{"compound": "Li2CdSiTe4", "space_group": "I-4", "method": "PBE", "static dielectric constant": 9.6}
{"compound": "Na₁₂Au₂CuAgO₈", "space_group": "Amm2", "method": "PBE", "lattice constant a [Å]": 4.627, "lattice constant b [Å]": 13.71, "lattice constant c [Å]": 13.85, "density [g/cm³]": 3.662, "mean distance to the nearest neighbour [Å]": 2.145, "shortest distance from O to its first shell of neighbours [Å]": 1.816}
{"compound": "VCr₃Si₄", "space_group": "R3", "method": "r²SCAN", "calculated band gap [eV]": 0.00}
{"compound": "tetragonal magnesium fluoride", "system": "-0.5% biaxial strain in the (001) plane", "method": "PET-MAD-S 1.6+D3(BJ) (machine-learned potential)", "volume [Å³/atom]": 10.6, "lab value": "unstrained MgF2 (P42/mnm): volume 10.88 Å³/atom (diffraction)"}
{"compound": "Na2S", "space_group": "Fm-3m", "system": "at 4 GPa", "method": "r2SCAN+rVV10", "volume [Å³/atom]": 20.5, "lab value": "Na2S (Fm-3m) at ambient pressure: volume 23.39 Å³/atom (diffraction)"}
{"compound": "Ga₈P₃As₅", "space_group": "P2", "system": "-2.25% uniaxial strain along [100], other dimensions held", "method": "GFN1-xTB (tight binding)", "energy relative to the unstrained cell [meV/atom]": 4.098, "uniaxial stress, positive in tension [GPa]": -2.545}
{"compound": "Ba₂SrTi₃O₉", "space_group": "Cm", "system": "-1% biaxial strain in the (001) plane", "method": "PBE", "calculated band gap [eV]": 2.27}
{"compound": "B1 silver chloride", "system": "+2% biaxial strain in the (001) plane", "method": "LDA", "static dielectric constant": 13.0, "lab value": "unstrained AgCl (cerargyrite, Fm-3m): static permittivity 12.3"}
{"compound": "GeSiCSn", "space_group": "R3m", "system": "-3% biaxial strain in the (0001) plane", "method": "PBE+D3(BJ)", "density of states within about 0.2 eV of the Fermi level [states/eV per atom]": 0.088}
{"compound": "cristobalite-type boron phosphate", "system": "-1% uniaxial strain along [110]", "method": "PBE", "remark": "without LO-TO splitting", "highest zone-center phonon frequency [cm-1]": 1088}
{"compound": "tetragonal PbTiO3", "space_group": "P4mm", "system": "+1.5% uniaxial strain along [110]", "method": "revPBE", "calculated smallest direct gap [eV]": 3.006}
{"compound": "YGaAl₆N₈", "space_group": "C2/m", "method": "HSE06@PBE", "calculated band gap [eV]": 4.17}
{"compound": "PtPdNi₂Si₄", "space_group": "Pm", "system": "+1.6% biaxial strain in the (001) plane", "method": "rev-vdW-DF2", "density of states within about 0.2 eV of the Fermi level [states/eV per atom]": 0.252}
{"compound": "Ga₃AlAs₄", "space_group": "Pmm2", "system": "+3% uniaxial strain along [100]", "method": "HSE06@PBE", "calculated smallest direct gap [eV]": 1.298, "lab value": "Ga0.75Al0.25As (alloy, F-43m): band gap 1.81 eV (film, 300 K, direct, reflectivity)"}
{"compound": "WS2", "space_group": "P63/mmc", "system": "+2.4% biaxial strain in the (0001) plane", "method": "MS2", "mean electron effective mass [m_e]": 0.43}
{"compound": "iron(II) iodide", "system": "nanosheet, +2.4% biaxial strain in its plane", "method": "RPBE", "work function [eV]": 4.90}